Computed values

| Compound | Symmetry | Case | Method | Remark | Result | observed |
|---|---|---|---|---|---|---|
| Co2NiSi6 | Cmmm | - | DFT-PBE | - | volume per atom 13.0 Å³/atom | - |
| Sc2InAl3Mg3O12 | Cm | - | DFT-r2SCAN | - | volume per atom 10.9 Å³/atom | - |
| ordered In1.5Ga0.5O3 | R3 | biaxial ε∥ = -3%, (0001) plane | GLLB-SC | - | calculated energy band gap 3.12 eV | - |
| SnSi4CGe4 | Cm | biaxial ε∥ = +1.6%, (001) plane | PET-MAD-S 1.6 (machine-learned potential) | - | volume per atom 20.2 Å³/atom | - |
| RuCo | R-3m | shear strain of +3.6% between the [11-20] and [1-100] directions | DFT-PBEsol | not the ground state | net spin moment 0.44 μ_B/atom | - |
| Ti4CN3 | Pm-3m | - | DFT-PBEsol | - | lattice parameter along the a axis 4.225 Å; ρ_calc 5.407 g/cm^3; mean nearest-neighbour distance 2.112 Å; shortest center-to-vertex distance in the C coordination polyhedron 2.112 Å; largest C–ligand distance in the first coordination shell 2.112 Å | - |
| Li5Ni2Fe5O12 | C2 | - | DFT-r2SCAN | - | net spin moment 0.38 μ_B/atom | - |
| PtOS | P3m1 | - | LAK | doubtful: it includes the strain energy of another functional's geometry | formation enthalpy -0.53 eV atom⁻¹ | - |
| ordered BiScSe0.5S1.5Te | - | freestanding sheet | revPBE | - | electron affinity (EA) 5.02 eV | - |
| GaBS2 | P-6m2 | biaxial ε∥ = -1.2%, (0001) plane | HSE06@PBE | - | calculated direct band gap 3.596 eV | - |
| rocksalt SnP | - | - | PET-MAD-S 1.6 (machine-learned potential) | - | formation enthalpy 0.00 eV atom⁻¹ | - |
| ordered Cd0.5Zn0.5MnSe2 | Pm | - | DFT-PBE | - | lattice parameter along the a axis 7.178 Å; b lattice parameter 4.178 Å; cell length c 7.243 Å; ρ_calc 4.891 g/cm^3; mean nearest-neighbour distance 2.517 Å; lattice parameter β (conventional cell) 109.4 ° | - |
| Sn3Si5 | P-43m | +2.4% uniaxial strain along [111], other dimensions held | GFN1-xTB (tight binding) | - | strain energy per atom 5.319 meV/atom; uniaxial tensile stress (negative in compression) 2.761 GPa | - |
| WSiC2 | Cm | uniaxial strain ∥ [100]: -0.5% | DFT-r2SCAN | - | volume per atom 11.6 Å³/atom | - |
| xenotime-type ScAsO4 | - | - | DFT (LDA) | - | formation enthalpy -2.49 eV atom⁻¹ | - |
| In2S2Se | P-3m1 | - | DFT (LDA) | without LO-TO splitting | maximum zone-center phonon frequency (no LO-TO splitting) 276 cm-1 | - |
| K4ZnP2 | R-3m | - | DFT-PBEsol | - | ρ_calc 2.025 g/cm^3; mean nearest-neighbour distance 2.809 Å; lattice parameter along the a axis 5.577 Å; cell length c 25.92 Å; mean bond length between the Zn site and its 2 nearest neighbours 2.195 Å | a = 5.664 Å (single crystal, single-crystal X-ray diffraction) |
| LiZnH2 | P4/mmm | - | PET-OMAD-S (machine-learned potential) | without LO-TO splitting | maximum zone-center phonon frequency (no LO-TO splitting) 1277 cm-1 | - |
| BiSbSeTe2 | R3m | - | HSE06@PBE | doubtful: the step to a band edge, which was taken from another method's bands, may not hold here | calculated energy band gap 0.00 eV | - |
| ordered GeS0.5Se0.5 | Pm | biaxial ε∥ = +2%, (001) plane | r²SCAN+rVV10 | - | lattice parameter along the a axis 4.578 Å; b lattice parameter 7.566 Å; cell length c 10.70 Å; ρ_calc 4.596 g/cm^3; mean nearest-neighbour distance 2.470 Å; shortest center-to-vertex distance in the S coordination polyhedron 2.417 Å | - |
| InGa4N5 | R3m | -1.5% biaxial strain in the (0001) plane | DFT (LDA) | - | conduction-band effective mass 0.14 m_0 | - |
| In4GaSb5 | I-4m2 | - | PET-OMAD-S (machine-learned potential) | - | compression modulus 42 GPa | - |
| NbW | Pm-3m | - | DFT-PBE | - | volume per atom 16.9 Å³/atom | - |
| LiGe3P3 | Pmc2_1 | - | DFT-PBE | - | mh* (harmonic average over directions) 0.398 m_0 | - |
| Ti2HfCN2 | P3m1 | +3% uniaxial strain along [0001] | rSCAN | - | density of states within about 0.4 eV of the Fermi energy 0.342 states/eV per atom | - |
| spinel CdAl2O4 | Fd-3m | +1.6% uniaxial strain along [001] | PBEsol+D3(BJ) | - | average electronic part of the relative permittivity 3.786; static refractive index n(0) averaged over directions 1.946; birefringence (ne − no) 0.010 | - |
| TaTiSiGe | Pmm2 | - | DFT-PBEsol | - | volume per atom 15.5 Å³/atom | - |
| CoRh2 | Fm-3m | - | SevenNet-0 (machine-learned potential) | - | lowest ω_opt(Γ) (< 0 if imaginary) 151.3 cm-1 | - |
| wurtzite CdSe | P6_3mc | uniaxial strain ∥ [0001]: +1% | DFT-PBE | - | calculated energy band gap 0.49 eV | unstrained CdSe (hexagonal, P63mc): band gap = 1.7 eV |
| K2Se3 | Cmc2_1 | biaxial ε∥ = -3%, (010) plane | PBE+D3(BJ) | - | lowest ω_opt(Γ) (< 0 if imaginary) 53.80 cm-1 | - |
| BaZrPI | R3m | biaxial ε∥ = -1.6%, (10-10) plane | DFT-PBEsol | - | ε⊥ (normal to the (10-10) plane) 1.693 % | - |
| ordered W0.5Mo0.5O3 | P4mm | biaxial ε∥ = -1%, (001) plane | HSE06@PBE | - | calculated direct band gap 1.821 eV | - |